Calculated properties

With HSE, we obtain for ordered Ti2IrSi1.5Ge0.5 (#38) a calculated band gap of 0.00 eV.

With r²SCAN+rVV10, we obtain for MnOSeTl (#129) a N(E) within ~0.2 eV of EF of 0.472 states/eV per atom, a spin polarization P close to the Fermi level of 81.00 % and a maximum site-projected spin moment of 4.094 μB.

With r²SCAN, we obtain for BiVSe4 (Pnna) a N(E) within ~0.4 eV of EF of 0.525 states/eV per atom, a spin polarization P close to the Fermi level of 19.78 % and a maximum site-projected spin moment of 1.442 μB.

Calculations on C2GeMo4P (#187) with GGA-PBEsol yield a N(E) within ~0.2 eV of EF of 0.621 states/eV per atom.

Calculations on NbS (P-6m2) with LDA yield a N(E) within ~0.2 eV of EF of 0.618 states/eV per atom and a mean carrier speed at the Fermi energy of 5.585 10⁵ m/s.

With PET-OMat-S (machine-learned potential), we obtain for trilithium niobate (#121) a volume per atom of 11.8 Å³/atom. In the lab, Li3NbO4 (C2/m) shows a volume of 9.48 Å³/atom (300 K, diffraction).

With HSE, we obtain for LiNi5P (#123) ([110] axis strained uniaxially by +1.5%) a calculated band gap of 0.00 eV.

Calculations on SSe3Sn3Te2 (#156) with LDA yield a calculated band gap of 0.00 eV.

Calculations on W2MoSi2 (P4/mbm) with r²SCAN yield a bulk modulus of 260 GPa.

With WC, we obtain for Ta2CrMn3 (R-3m) (spins 120° order) (remark: doubtful) a N(E) within ~0.2 eV of EF of 1.726 states/eV per atom.

Calculations on Ga2NbTi2 (#127) with SCAN+rVV10 yield a calculated band gap of 0.00 eV.

Calculations on CdF6GaIn (#149) with GGA-PBEsol yield a CBM effective mass of 0.49 m0.